First-principles data

Crystal	Symmetry	Case	Method	Calculated band gap [eV]	observed
SrLaZnIn	F-43m	lattice fixed to that of CaLaZnIn	PBEsol	0.00	-
Ca4MgSe5	R-3m	-	r²SCAN	2.55	-
SrPb5Te6	C2/m	lattice fixed to that of SrCa5Te6	PBEsol	0.90	-
Mg3In	P63/mmc	lattice fixed to that of Ti3In	r2SCAN+SOC	0.00	unstrained Mg3In (AuCu3 type, Pm-3m): band gap 0 eV (a metal, no gap)
Ga2Sc2AlN5	R3m	-	DD-r2SCANH	1.98	-
AcLaTl2Se2S2	P2/m	-	HSE12	2.78	-
BaSrLa2Au4Sn4	C2/m	-	r²SCAN	0.00	-
PbCdS2	R-3m	-	HISS	1.80	-
KYS2	R-3m	+2% biaxial strain in the (11-20) plane, other dimensions held	DD-r2SCANH	4.18	KYS2 (R-3m): band gap 4.01 eV (doped, band edge in photoluminescence excitation)
ScRh2Ni	P4/mmm	lattice fixed to that of ScRh2Pt	r²SCAN	0.00	-
PbClI	P3m1	on the lattice of CaClI	r²SCAN	2.98	-
Ca3MgPSbI2	Pm	lattice fixed to that of Ca3MgPAsI2	DSH	1.49	-
GaAl3As3Sb	Cm	-	r2SCAN+rVV10	1.19	-
NaSr2O6I	R-3	-	r²SCAN	3.59	-
YAgTe2	P212121	-	LDA	0.58	-
CsBeAs	P-6m2	-	revPBE0	2.12	-
CaBr4	P-1	-	HSE06	2.96	-
MgCu2Ga2S5	Cm	-	HSE06	1.70	-
Zn3In2O6	R3m	-	BEEF-vdW	0.69	Zn3In2O6 (lamellar, wurtzite-type ZnO slabs interspersed with InO3 lamella, R-3m): band gap 2.6 eV
HfMoSe3Te	P3m1	-	LDA	0.00	-
B1 ZrN	-	-	HISS	0.00	band gap 0 eV (a metal, no gap)
GaAl5As6	P-4m2	on the lattice of GaAl5P6	HSE06	1.89	-
BaAlGaSe4	Ama2	-	PBEsol+D3(BJ)	2.38	-
L12 TiRh3	-	+1.5% axial strain in the [111] direction	MS2	0.00	unstrained TiRh3 (Pm-3m): band gap 0 eV (a metal, no gap)